[r²SCAN] SrSnV₂O₈ (space group P3̄m1): crystal density = 3.929 g/cm³, mean distance to the closest neighbouring atom = 1.799 angstrom, lattice parameter along the a axis = 5.565 angstrom, cell parameter along the c axis = 6.874 angstrom, avg. NN distance at the Sn site (6 neighbors) = 2.032 angstrom
[r²SCAN] Ca6MgCd3InGa (space group I4mm): crystal density = 3.920 g/cm³, mean distance to the closest neighbouring atom = 3.275 angstrom, lattice parameter along the a axis = 5.414 angstrom, cell parameter along the c axis = 22.73 angstrom, mean nearest-neighbour (NN) distance of gallium for a coordination number of 8 = 3.259 angstrom, mean nearest-neighbour (NN) distance of indium for a coordination number of 8 = 3.259 angstrom
[r²SCAN] Hf₂CuAl (space group Pmmm): crystal density = 10.57 g/cm³, mean distance to the closest neighbouring atom = 2.861 angstrom, lattice parameter along the a axis = 3.111 angstrom, length of lattice vector b = 3.897 angstrom, cell parameter along the c axis = 5.799 angstrom, avg. NN distance at the Hf site (12 neighbors) = 2.925 angstrom
[r²SCAN] Hf₂Ti₂CN₃ (space group P4mm): crystal density = 9.669 g/cm³, mean distance to the closest neighbouring atom = 2.120 angstrom, lattice parameter along the a axis = 3.124 angstrom, cell parameter along the c axis = 8.918 angstrom, avg. NN distance at the Ti site (6 neighbors) = 2.210 angstrom
[r²SCAN] CsAgC2 (space group P4/mmm): crystal density = 3.612 g/cm³, mean distance to the closest neighbouring atom = 1.989 angstrom, lattice parameter along the a axis = 4.796 angstrom, cell parameter along the c axis = 5.291 angstrom, avg. NN distance at the Cs site (8 neighbors) = 3.448 angstrom
[PBEsol] Ag₂CoSn (space group P6₃/mmc): crystal density = 9.728 g/cm³, mean distance to the closest neighbouring atom = 2.590 angstrom, lattice parameter along the a axis = 4.367 angstrom, cell parameter along the c axis = 8.132 angstrom, avg. NN distance at the Ag site (11 neighbors) = 2.840 angstrom
[PBEsol] Zn2SeTe (space group Pmc21): crystal density = 5.591 g/cm³, mean distance to the closest neighbouring atom = 2.491 angstrom, lattice parameter along the a axis = 4.137 angstrom, length of lattice vector b = 7.138 angstrom, cell parameter along the c axis = 6.787 angstrom, avg. NN distance at the Zn site (4 neighbors) = 2.536 angstrom
[r2SCAN+D3(BJ)] YBi3S4Se2 (space group Pm): crystal density = 6.162 g/cm³, mean distance to the closest neighbouring atom = 2.740 angstrom, lattice parameter along the a axis = 7.076 angstrom, length of lattice vector b = 4.051 angstrom, cell parameter along the c axis = 9.722 angstrom, angle β between the conventional lattice vectors a and c = 104.3 degrees
[PBEsol] BaZn2P2 (space group P-3m1): crystal density = 5.130 g/cm³, mean distance to the closest neighbouring atom = 2.597 angstrom, lattice parameter along the a axis = 4.100 angstrom, cell parameter along the c axis = 7.340 angstrom, avg. NN distance at the Ba site (6 neighbors) = 3.162 angstrom
[PBEsol] ZnO (space group F4̄3m): crystal density = 5.743 g/cm³, mean distance to the closest neighbouring atom = 1.970 angstrom, lattice parameter along the a axis = 4.549 angstrom, avg. NN distance at the Zn site (4 neighbors) = 1.970 angstrom; vs measured: a = 4.463 Å (zinc blende); ZnO (phase not stated): density 5.68 g/cm³ (single crystal, hexagonal, class 6mm)
[r²SCAN] ScZrZn (space group P4/nmm): crystal density = 5.425 g/cm³, mean distance to the closest neighbouring atom = 2.895 angstrom, lattice parameter along the a axis = 3.265 angstrom, cell parameter along the c axis = 11.57 angstrom, avg. NN distance at the Zn site (12 neighbors) = 3.025 angstrom
[r²SCAN] LaPtGe₂As (space group I4mm): crystal density = 8.963 g/cm³, mean distance to the closest neighbouring atom = 2.668 angstrom, lattice parameter along the a axis = 4.629 angstrom, cell parameter along the c axis = 9.582 angstrom, avg. NN distance at the As site (5 neighbors) = 2.624 angstrom
[r²SCAN] InAl₂Ga₃N₆ (space group P1): crystal density = 5.491 g/cm³, mean distance to the closest neighbouring atom = 1.920 angstrom, lattice parameter along the a axis = 5.201 angstrom, length of lattice vector b = 5.567 angstrom, cell parameter along the c axis = 5.569 angstrom, mean nearest-neighbour (NN) distance of gallium for a coordination number of 4 = 1.959 angstrom
[r²SCAN] IrRhCdAl (space group F4̄3m): crystal density = 12.12 g/cm³, mean distance to the closest neighbouring atom = 2.684 angstrom, lattice parameter along the a axis = 6.198 angstrom, avg. NN distance at the Al site (8 neighbors) = 2.684 angstrom
[r²SCAN] TaTi2Al4 (space group I4/mmm): crystal density = 5.643 g/cm³, mean distance to the closest neighbouring atom = 2.626 angstrom, lattice parameter along the a axis = 6.553 angstrom, cell parameter along the c axis = 5.272 angstrom, avg. NN distance at the Ta site (4 neighbors) = 2.813 angstrom
[r²SCAN] LaCu (space group R3̄m): crystal density = 6.419 g/cm³, mean distance to the closest neighbouring atom = 2.766 angstrom, lattice parameter along the a axis = 4.330 angstrom, cell parameter along the c axis = 19.36 angstrom, avg. NN distance at the La site (6 neighbors) = 3.049 angstrom
[r²SCAN] PtAuAgIn (space group P4₂/mmc): crystal density = 14.64 g/cm³, mean distance to the closest neighbouring atom = 2.890 angstrom, lattice parameter along the a axis = 4.178 angstrom, cell parameter along the c axis = 7.989 angstrom, avg. NN distance at the Pt site (12 neighbors) = 2.911 angstrom
[r²SCAN] CoAl₇ (space group P2/m): crystal density = 3.497 g/cm³, mean distance to the closest neighbouring atom = 2.639 angstrom, lattice parameter along the a axis = 4.719 angstrom, length of lattice vector b = 2.825 angstrom, cell parameter along the c axis = 8.962 angstrom, angle β between the conventional lattice vectors a and c = 99.98 degrees
[rVV10] PCl2Br (space group P1): crystal density = 2.516 g/cm³, mean distance to the closest neighbouring atom = 2.148 angstrom, lattice parameter along the a axis = 4.277 angstrom, length of lattice vector b = 5.415 angstrom, cell parameter along the c axis = 6.145 angstrom, avg. NN distance at the P site (3 neighbors) = 2.165 angstrom
[r²SCAN] CdZnO₂ (space group P6₃/mmc): crystal density = 5.752 g/cm³, mean distance to the closest neighbouring atom = 1.889 angstrom, lattice parameter along the a axis = 3.466 angstrom, cell parameter along the c axis = 11.64 angstrom, avg. NN distance at the Zn site (2 neighbors) = 1.747 angstrom
[r²SCAN] Al2Ga4As3Sb3 (space group P3m1): crystal density = 4.950 g/cm³, mean distance to the closest neighbouring atom = 2.517 angstrom, lattice parameter along the a axis = 4.178 angstrom, cell parameter along the c axis = 20.48 angstrom, avg. NN distance at the Al site (4 neighbors) = 2.560 angstrom
[r2SCAN+rVV10] CdSnS2 (space group Amm2): crystal density = 5.432 g/cm³, mean distance to the closest neighbouring atom = 2.630 angstrom, lattice parameter along the a axis = 3.940 angstrom, length of lattice vector b = 3.913 angstrom, cell parameter along the c axis = 11.71 angstrom, avg. NN distance at the Cd site (5 neighbors) = 2.741 angstrom
[PBEsol] CSn3 (space group P3m1): crystal density = 6.713 g/cm³, mean distance to the closest neighbouring atom = 2.395 angstrom, lattice parameter along the a axis = 3.459 angstrom, cell parameter along the c axis = 26.36 angstrom, average distance from the Sn site to its first coordination shell = 2.681 angstrom
[r2SCAN+D3(BJ)] SbAsSSe₂ (space group C2/m): crystal density = 5.286 g/cm³, mean distance to the closest neighbouring atom = 2.625 angstrom, lattice parameter along the a axis = 18.93 angstrom, length of lattice vector b = 3.846 angstrom, cell parameter along the c axis = 6.721 angstrom, angle β between the conventional lattice vectors a and c = 96.62 degrees
[r²SCAN] Ta₂SiGe₃ (space group C2): crystal density = 10.64 g/cm³, mean distance to the closest neighbouring atom = 2.586 angstrom, lattice parameter along the a axis = 4.914 angstrom, length of lattice vector b = 8.828 angstrom, cell parameter along the c axis = 5.013 angstrom, angle β between the conventional lattice vectors a and c = 119.3 degrees
[PBEsol] Ba₂Mn₄PbGe₃ (space group Amm2): crystal density = 7.193 g/cm³, mean distance to the closest neighbouring atom = 2.623 angstrom, lattice parameter along the a axis = 5.870 angstrom, length of lattice vector b = 5.855 angstrom, cell parameter along the c axis = 12.35 angstrom, mean nearest-neighbour (NN) distance of germanium for a coordination number of 4 = 2.408 angstrom
[r²SCAN] MoAl₂ (space group Cmmm): crystal density = 5.523 g/cm³, mean distance to the closest neighbouring atom = 2.612 angstrom, lattice parameter along the a axis = 4.099 angstrom, length of lattice vector b = 12.05 angstrom, cell parameter along the c axis = 3.649 angstrom, avg. NN distance at the Mo site (12 neighbors) = 2.800 angstrom
[r²SCAN] RbSiH₂ (space group C2): crystal density = 1.982 g/cm³, mean distance to the closest neighbouring atom = 1.873 angstrom, lattice parameter along the a axis = 11.73 angstrom, length of lattice vector b = 5.475 angstrom, cell parameter along the c axis = 7.987 angstrom, angle β between the conventional lattice vectors a and c = 130.9 degrees
[r²SCAN] Ag₂ZnGeS₄ (space group Pc): crystal density = 4.645 g/cm³, mean distance to the closest neighbouring atom = 2.317 angstrom, lattice parameter along the a axis = 6.482 angstrom, length of lattice vector b = 6.646 angstrom, cell parameter along the c axis = 10.28 angstrom, angle β between the conventional lattice vectors a and c = 128.9 degrees; vs measured: Ag2ZnGeS4 (tetragonal): density 4.6799 g/cm³ (calculated from X-ray lattice parameters)
[r²SCAN] CuNiSb2 (space group P-3m1): crystal density = 8.321 g/cm³, mean distance to the closest neighbouring atom = 2.584 angstrom, lattice parameter along the a axis = 4.062 angstrom, cell parameter along the c axis = 5.107 angstrom, avg. NN distance at the Cu site (8 neighbors) = 2.687 angstrom; vs measured: a = 4.057, c = 5.134 Å (300 K, synchrotron powder XRD)
[r²SCAN] Na₂CdTe₂ (space group P3m1): crystal density = 4.468 g/cm³, mean distance to the closest neighbouring atom = 2.970 angstrom, lattice parameter along the a axis = 4.827 angstrom, cell parameter along the c axis = 7.618 angstrom, avg. NN distance at the Te site (7 neighbors) = 3.124 angstrom
[r²SCAN] Rh2CdHg3 (space group Cmmm): crystal density = 14.16 g/cm³, mean distance to the closest neighbouring atom = 2.840 angstrom, lattice parameter along the a axis = 4.223 angstrom, length of lattice vector b = 12.87 angstrom, cell parameter along the c axis = 3.968 angstrom, avg. NN distance at the Hg site (12 neighbors) = 2.947 angstrom